{"compound": "TaNbC₂ (tantalum niobium carbide)", "space_group": "R3̄m, no. 166", "system": "+1% [112̄0] uniaxial strain", "method": "PBE", "average volume per atom [A^3/atom]": 11}
{"compound": "TiO₂ (titanium oxide)", "space_group": "P6₃/mmc, no. 194", "method": "rigid-ion Morse (force field)", "average volume per atom [A^3/atom]": 23, "experimental value": "TiO2 (P42/mnm): volume 10.38 Å³/atom (diffraction)"}
{"compound": "Sn₃Si₂GeS₁₂", "space_group": "P2, no. 3", "system": "under 2.5 GPa pressure", "method": "PET-OMat-S (machine-learned potential)", "average volume per atom [A^3/atom]": 24}
{"compound": "NiAs-type ScTe", "system": "+3% biaxial strain parallel to (0001)", "method": "AM05", "average volume per atom [A^3/atom]": 25}
{"compound": "Ge₂COS", "space_group": "Cc, no. 9", "method": "MACE-MPA-0 (machine-learned potential)", "average volume per atom [A^3/atom]": 18}
{"compound": "Si2GeSn", "space_group": "P-4m2", "system": "+1% biaxial strain in the (001) plane", "method": "GFN1-xTB (tight binding)", "average volume per atom [A^3/atom]": 25}
{"compound": "Sr₂OTe", "space_group": "R3̄m, no. 166", "method": "PET-MAD-S 1.6 (machine-learned potential)", "average volume per atom [A^3/atom]": 26}
{"compound": "SnCN2H5Br3", "space_group": "Amm2", "method": "PBE+D3", "average volume per atom [A^3/atom]": 18}
{"compound": "CsCl-type GdRh", "system": "under 4 GPa pressure", "method": "CHGNet 0.3.0 (machine-learned potential)", "average volume per atom [A^3/atom]": 20, "experimental value": "GdRh (Pm-3m) at ambient pressure: volume 20.27 Å³/atom (diffraction)"}
{"compound": "W₂MoSi₆ (tungsten molybdenum silicide)", "space_group": "C222, no. 21", "method": "r²SCAN", "average volume per atom [A^3/atom]": 13}
{"compound": "A15 V₃Pb", "space_group": "Pm3̄n, no. 223", "method": "rVV10", "average volume per atom [A^3/atom]": 16, "experimental value": "volume 15.04 Å³/atom (diffraction)"}
{"compound": "MgIn", "space_group": "P4/mmm", "system": "+1% biaxial strain in the (110) plane", "method": "PBE", "average volume per atom [A^3/atom]": 24, "experimental value": "unstrained MgIn (P4/mmm): volume 23.03 Å³/atom (diffraction)"}
{"compound": "Si₂GeO₆", "space_group": "C222, no. 21", "system": "+1% biaxial strain parallel to (010)", "method": "PBEsol", "average volume per atom [A^3/atom]": 15}
{"compound": "AlGaMgO₄ (aluminum gallium magnesium oxide)", "space_group": "R3m, no. 160", "system": "under 9 GPa pressure", "method": "PBEsol", "average volume per atom [A^3/atom]": 10}
{"compound": "Fe-Pt-Ni compound Fe₂PtNi", "space_group": "Pmmm, no. 47", "system": "-1.6% biaxial strain parallel to (010)", "method": "PBEsol", "average volume per atom [A^3/atom]": 12}
{"compound": "LaCN", "space_group": "C2/m, no. 12", "method": "r²SCAN", "average volume per atom [A^3/atom]": 17}